{"formula": "CaNi2AgZn2", "sg": "P-3m1", "xc": "r2SCAN meta-GGA", "remark": "without LO-TO splitting", "highest Γ-point phonon frequency [cm⁻¹]": 224}
{"formula": "Mo2RuNi", "sg": "P4/mmm", "xc": "GGA-PBEsol", "bulk modulus K [GPa]": 286}
{"formula": "Sr2HgO2Cl2", "sg": "C2/m, no. 12", "case": "-1% biaxial strain in the (001) plane", "xc": "GGA-PBEsol", "remark": "without LO-TO splitting", "highest Γ-point phonon frequency [cm⁻¹]": 610}
{"formula": "PtPdPb", "sg": "C2/m, no. 12", "xc": "GGA-PBEsol", "volume per atom [A^3/atom]": 17.9}
{"formula": "Ba5Sb2OTe", "sg": "P4/mmm, no. 123", "xc": "GGA-PBEsol", "hole effective mass mh* harmonically averaged over directions [m0]": 0.203, "polycrystalline shear modulus in the Voigt-Reuss-Hill approximation [GPa]": 19.68, "Hill-averaged Young's modulus [GPa]": 49.84, "elastic tensor component C11 [GPa]": 70.32, "elastic tensor component C12 [GPa]": 21.18}
{"formula": "CaReF6", "sg": "R-3, no. 148", "xc": "PBEsol+SOC", "maximum site-projected spin moment [μ_B]": 2.359, "maximum absolute local orbital moment [μ_B]": 0.157}
{"formula": "Bi2GeO5", "sg": "Cmc21, no. 36", "case": "+3% biaxial strain in the (001) plane", "xc": "r2SCAN meta-GGA", "a [angstrom]": 16.19, "b-axis length [angstrom]": 5.684, "cell length c [angstrom]": 5.353, "ρ [g/cc]": 7.691, "average nearest-neighbour interatomic distance [angstrom]": 1.957, "shortest bond length from O to its first coordination sphere [angstrom]": 1.744, "measured": "Bi2GeO5 (Cmc21): a = 15.667, b = 5.493, c = 5.376 Å (diffraction, on the paper's own axes)"}
{"formula": "Al5P2As3", "sg": "I-4m2, no. 119", "case": "at 6 GPa", "xc": "WC", "calculated minimum direct energy gap [eV]": 1.288}